Computed values

At the rev-vdW-DF2 level, Rb3Cl2 (space group R-3m) shows a volume per atom of 45 Å³ per atom.

According to hybrid DFT (HSE06), CsNaCd3O4 (space group Cm) has a volume per atom of 18 Å³ per atom.

At the DFT (r2SCAN) level, calcium oxyapatite (Ca10O25P6) shows a volume per atom of 13 Å³ per atom.

According to DFT (r2SCAN), gamma AlTi has a volume per atom of 16 Å³ per atom.

According to DFT (r2SCAN), MoTeO6 (space group P-1, No. 2) has a volume per atom of 12 Å³ per atom.

According to rev-vdW-DF2, Na2PtBr4 (space group I4/m) has a volume per atom of 29 Å³ per atom.

According to r²SCAN+rVV10, monoclinic BiCs3Br6 has a volume per atom of 40 Å³ per atom.

At the r²SCAN+rVV10 level, Mo2BaAs2 (space group P-6m2, No. 187) shows a volume per atom of 26 Å³ per atom.

At the DFT (r2SCAN) level, BaCl2O8 (space group Fddd, No. 70) shows a volume per atom of 16 Å³ per atom. When BaCl2O8 (Fddd) is measured, the volume is 13.84 Å³/atom (298 K, diffraction).

According to r²SCAN+rVV10, Ac3SnC (space group Pm-3m) has a volume per atom of 32 Å³ per atom.

At the DFT (r2SCAN) level, TlMg3Sr (space group I4mm, No. 107) shows a volume per atom of 29 Å³ per atom.

At the r²SCAN+rVV10 level, Pb2PoSe (space group P4/mmm) shows a volume per atom of 33 Å³ per atom.

According to DFT (r2SCAN), TaAu4 (space group I4/mmm) has a volume per atom of 17 Å³ per atom.

At the DFT (r2SCAN) level, Cu2BiLaS4 (space group Pm, No. 6) shows a volume per atom of 22 Å³ per atom.

At the r²SCAN+rVV10 level, Al2InRbTe5 (space group Cm, No. 8) shows a volume per atom of 36 Å³ per atom.

According to DFT (r2SCAN), Be4CuSc (space group Cmmm, No. 65) has a volume per atom of 11 Å³ per atom.

At the r²SCAN+rVV10 level, KSrRhH6 (space group F-43m) shows a volume per atom of 13 Å³ per atom.

At the DFT (r2SCAN) level, SmLi (space group Pm-3m, No. 221) shows a volume per atom of 27 Å³ per atom.

According to r²SCAN+rVV10, BiPbLu (space group P4/nmm, No. 129) has a volume per atom of 29 Å³ per atom.

At the rev-vdW-DF2 level, Lu2SiI2 (space group R-3m, No. 166) shows a volume per atom of 30 Å³ per atom.

According to DFT (r2SCAN), ZnKH3 (space group Pm-3m, No. 221) has a volume per atom of 11 Å³ per atom.

According to r²SCAN+rVV10, Ti2NaKO5 (space group Cm, No. 8) has a volume per atom of 15 Å³ per atom.

According to DFT (r2SCAN), Th2SbO3 (space group I4/mmm) has a volume per atom of 19 Å³ per atom.

According to DFT (r2SCAN), SnNiTh (space group F-43m, No. 216) has a volume per atom of 24 Å³ per atom. When it is measured, the volume is 23.31 Å³/atom (diffraction).